Compound & Space group & System & Functional & Remark & Highest zone-center phonon frequency [cm-1] & experiment \\
\hline
Zn4HfSiO8 & I-4 & - & PBEsol & without LO-TO splitting & 842 & - \\
rock-salt caesium chloride & - & - & PBE & without LO-TO splitting & 87 & CsCl (Pm-3m): highest zone-centre phonon = 101 cm⁻¹ (film, far-infrared transmission) \\
InLu4NbO10 & Cc, no. 9 & - & SevenNet-0+D3(BJ) (machine-learned potential) & without LO-TO splitting & 860 & - \\
ordered Si0.5Ge0.5 & Pmma, no. 51 & -2.4% isotropic strain within the (100) plane & PBE & without LO-TO splitting & 480 & Si0.5Ge0.5 (diamond-type random alloy, Fd-3m): highest zone-centre phonon = 490 cm⁻¹ (film, 300 K, Raman scattering) \\